Calculated properties

zinc-blende Si0.5Ge0.5 ([001]–[110] shear strain: +4.5%) was studied in vdW-DF-cx, where its calculated band gap equals 0.31 eV. As measured, Si0.5Ge0.5 (alloy, amorphous) has an optical gap of 1.45 eV (film, hydrogenated a-Si,Ge:H, about 50 at.% Ge, glow discharge, Tauc plot). Within DFT-HSE06, LuTiSi (P4/nmm) is found to have a calculated band gap of 0.00 eV. Within WC, MgPd2O3 (Immm) is found to have a calculated band gap of 0.00 eV. Zr2Ir (I4/mcm) (+3% shear strain between [100] and [001]) was studied in OFR2, where its calculated band gap equals 0.00 eV. As measured, unstrained Zr2Ir (I4/mcm) has a band gap of 0 eV (a metal, no gap). Within DD-r2SCANH, RbAuTeSe2 (C2/c) is found to have a calculated band gap of 2.03 eV. AlZn3 (R-3m) ((0001) in-plane biaxial strain of +3%, no out-of-plane cell relaxation) was studied in DFT-r2SCAN, where its calculated band gap equals 0.00 eV. Sc3Pd2Ni (P4/mmm) (-2% [110] uniaxial strain) was studied in OFR2, where its calculated band gap equals 0.00 eV. LaCrO4 (I41/a) was studied in PBEsol+DMFT, where its calculated band gap equals 0.00 eV. Within DFT-r2SCAN, SrScAgSe3 (Cmcm) is found to have a calculated band gap of 1.27 eV. Within DFT-HSE06, Ag2CdGeSeS3 (Cm) is found to have a calculated band gap of 1.44 eV. GdScO2 (R-3m) was studied in LDA+U, where its calculated band gap equals 0.00 eV. ZrNbTiN3 (P-3m1) was studied in vdW-DF, where its calculated band gap equals 0.00 eV. wurtzite SiC ((11-20) in-plane biaxial strain of +0.8%) was studied in DFT-HSE06, where its calculated band gap equals 3.24 eV. Measurements on unstrained SiC (2H, P63mc) find a band gap of 3.2 eV. SrCr2C2 (I4/mmm) (+1% biaxial strain in the (001) plane) was studied in N12, where its calculated band gap equals 0.00 eV. Within WC, Ba2AuN (R-3m) is found to have a calculated band gap of 0.53 eV. Within CAM-B3LYP, NaGaTe2 (I4/mcm) is found to have a calculated band gap of 3.46 eV. Within DFT-HSE06, CdGe2I6 (C2/m) is found to have a calculated band gap of 2.74 eV. VS2 (R-3m) was studied in DFT-HSE06 (remark: not the ground state; doubtful), where its calculated band gap equals 0.00 eV. AgPt5 (C2/m) was studied in DFT (LDA), where its calculated band gap equals 0.00 eV. LuBiO3 (R-3) (at 2 GPa) was studied in DFT-PBEsol, where its calculated band gap equals 2.34 eV. Within HISS, ScSi2 (P21/m) is found to have a calculated band gap of 0.00 eV. Ba2CdO3 (Immm) was studied in DFT-r2SCAN, where its calculated band gap equals 2.25 eV. Hf2N2Te (P63/mmc) was studied in HISS, where its calculated band gap equals 0.00 eV. PdGe2TeS4Se (P1) (lattice parameters set to PdPt2TeS4Se values) was studied in rVV10, where its calculated band gap equals 0.00 eV.